Computed values

orthorhombic Ir5Ru (Cmmm) by MS1 -> density of states within about 0.2 eV of the Fermi level 0.831 states/eV per atom
Al4P3Sb (Amm2) by LDA -> theoretical smallest direct gap 0.462 eV
cubic AuCuRhZn (F-43m) by PBEsol -> volume 13.6 Å³ per atom
rhombohedral AlBGa4N6 (R3) by mBEEF -> volume 10.1 Å³ per atom
rhombohedral Al2AsIn3Sb4 (R3m) by HSE06 -> theoretical band gap 0.34 eV
δ′-NTi2 by LDA -> volume 12.0 Å³ per atom [measured: volume 12.58 Å³/atom (diffraction)]
tetragonal Au2CaHf (P4/mmm) by AM05 -> volume 21.0 Å³ per atom
trigonal PtSe2Te2Zr (P3m1), +1.5% [11-20] uniaxial strain, lateral dimensions fixed by optB88-vdW -> density of states within about 0.2 eV of the Fermi level 0.226 states/eV per atom
RhPdCuAl (F-43m), at 12 GPa by HSE06 -> density of states within about 0.2 eV of the Fermi level 0.159 states/eV per atom, mean Fermi velocity 10.20 10⁵ m/s
monoclinic Ba2LaO6Zr (C2/m), pressurized to 4 GPa by r2SCAN+SOC -> density of states within about 0.2 eV of the Fermi level 0.841 states/eV per atom
SrAg5Zn (I-4m2) by SevenNet-l3i5 (machine-learned potential) -> bulk modulus 65 GPa
tetragonal Al2Co3Cu (P4mm), (001) plane strained biaxially by +3% by MACE-MPA-0 (machine-learned potential) -> volume 11.9 Å³ per atom